Crystal & Space group & System & Theory & Remark & Result & experiment \\
\hline
CdZnPbSe₄ & #82 & constrained to the CdZnSnSe₄ lattice & DFT-PBEsol & doubtful: the gap is so narrow that the bands may be crossed or inverted & computed minimum direct band gap 0.111 eV & - \\
CaTiPb₂O₆ & #99 & under biaxial strain of -0.75% in the (001) plane & DFT-r2SCAN & - & computed minimum direct band gap 2.159 eV & - \\
ordered In₀.₂₅Ga₀.₇₅TlSe₂ & #156 & under biaxial strain of +0.5% in the (0001) plane & HSE06+D3(BJ) & - & computed minimum direct band gap 0.397 eV & - \\
TlIrS2 & P63/mmc & - & HISS & - & computed minimum direct band gap 2.012 eV; modulus of rigidity (Hill average) 35.47 GPa; modulus of elasticity (Hill average) 93.32 GPa; elastic constant C11 178.1 GPa; elastic constant C12 66.61 GPa; elastic constant C13 51.04 GPa & - \\
moganite (silicon(IV) oxide) & - & uniaxial [100] strain of +3% & MGGAC & - & computed minimum direct band gap 7.159 eV & unstrained SiO2 (P42/mnm): optical gap 8.75 eV (single crystal, 290 K, optical absorption threshold) \\
elemental silicon (Si) & #12 & +3.6% (010) biaxial strain, out-of-plane dimension fixed & rSCAN & - & computed minimum direct band gap 1.160 eV & unstrained Si (phase not stated): smallest direct gap 3.4 eV (4 K) \\
In₅AlP₅Sb & #156 & uniaxial [11̄00] strain of +1% & DFT-HSE06 & - & computed minimum direct band gap 0.325 eV & - \\
Cd3Hg2Se3TeS & Cm & - & DFT-HSE06 & - & computed minimum direct band gap 0.698 eV & - \\
Sr₃PbO₄ & #221 & - & DFT-HSE06 & - & computed minimum direct band gap 2.178 eV; harmonic average of the effective mass of holes over crystal directions 0.176 m_e & - \\
rock-salt CaO & Fm-3m & -2.4% biaxial strain in the (110) plane & GLLB-SC & - & computed minimum direct band gap 7.437 eV & unstrained CaO (Fm-3m): smallest direct gap 7.08 eV (assigned to Γ though others put the least direct gap at X, at an unstated temperature) \\
Ca₄Sn₂S₃O₅ & #6 & under biaxial strain of -1% in the (001) plane & DFT-HSE06 & - & computed minimum direct band gap 1.921 eV; strain energy 1.897 meV/atom; avg. in-plane stress (+ = tension) -1.604 GPa & - \\
anticotunnite dilithium oxide & - & +3% (100) biaxial strain, out-of-plane dimension fixed & GLLB-SC & - & computed minimum direct band gap 8.831 eV & - \\
ordered Rb₀.₅Li₀.₅HBrCl & #5 & uniaxial [010] strain of +1.2% & DFT-HSE06 & - & computed minimum direct band gap 5.660 eV; harmonic average of the effective mass of holes over crystal directions 1.750 m_e & - \\
ordered Pb₄CdSe₀.₅S₂.₅Te₂ & #8 & - & DFT-r2SCAN & - & computed minimum direct band gap 1.067 eV & - \\
C₅H₅NO & #92 & under 4 GPa pressure & HSE06+D3 & - & computed minimum direct band gap 4.279 eV; harmonic average of the effective mass of holes over crystal directions 2.459 m_e & - \\
Ba3Sc4O9 & R-3 & - & DFT-HSE06 & - & computed minimum direct band gap 5.393 eV & - \\
LaLuV2O8 & I-4m2 & - & DFT-PBEsol & - & computed minimum direct band gap 2.941 eV & - \\
caesium hexafluorosilicate (Cs₂SiF₆) & #225 & constrained to the Cs₂GeF₆ lattice & HISS & - & computed minimum direct band gap 10.28 eV & - \\
MgIn2Se4 & P-42m & - & DFT-HSE06 & - & computed minimum direct band gap 2.057 eV & - \\
Na₂ZnSnSe₄ & #121 & under 2 GPa pressure & DD-RSH-CAM & - & computed minimum direct band gap 2.981 eV & - \\
B₄NP₂As & #156 & under 5 GPa pressure & DFT-HSE06 & - & computed minimum direct band gap 0.650 eV & - \\
PbB₂ZrO₆ & #148 & under 8 GPa pressure & DFT (LDA) & - & computed minimum direct band gap 3.899 eV & - \\
chalcopyrite BeGeN₂ & - & - & DFT-HSE06 & - & computed minimum direct band gap 4.563 eV; modulus of rigidity (Hill average) 157.1 GPa; modulus of elasticity (Hill average) 378.4 GPa; elastic constant C11 340.1 GPa; elastic constant C12 145.7 GPa; elastic constant C13 145.1 GPa & BeGeN2 (Pmc21): band gap 4.9 eV (powder, diffuse reflectance) \\
SrLaCuS₃ & #63 & uniaxial [010] strain of +1.6% & optB88-vdW & - & computed minimum direct band gap 1.591 eV & unstrained SrLaCuS3 (alloy, Pnma): band gap 1.86 eV (diffuse reflectance) \\
ordered AgAlS₁.₅Te₀.₅ & #5 & uniaxial [001] strain of +0.8% & GW (G0W0 from HSE06) & - & computed minimum direct band gap 3.048 eV & - \\
PbHg₃SSe₃ & #156 & - & TPSS & - & computed minimum direct band gap 0.228 eV & - \\
HfPtO4 & I41md & - & DFT (LDA) & - & computed minimum direct band gap 1.056 eV & - \\
Cd3Hg2Zn3S8 & P3m1 & -1.5% uniaxial strain along [0001] & DFT-HSE06 & - & computed minimum direct band gap 1.667 eV & - \\
C6H12N2S4 & P-1 & - & mTASK & - & computed minimum direct band gap 1.131 eV & - \\
C₂₂H₁₄N₂O₂S & #15 & under biaxial strain of -0.8% in the (100) plane & HSE06+D3(BJ) & - & computed minimum direct band gap 2.487 eV & - \\
alpha-silver gallate & - & under biaxial strain of +1.5% in the (0001) plane & DFT-HSE06 & - & computed minimum direct band gap 3.445 eV; harmonic average of the effective mass of holes over crystal directions 0.949 m_e; strain energy 4.848 meV/atom; avg. in-plane stress (+ = tension) 4.394 GPa & unstrained AgGaO2 (Pna21): band gap 2.19 eV (powder) \\
La2Y3LuO9 & P3m1 & +1.6% biaxial strain in the (10-10) plane & DFT-HSE06 & - & computed minimum direct band gap 5.612 eV; strain energy 1.943 meV/atom; avg. in-plane stress (+ = tension) 1.473 GPa & - \\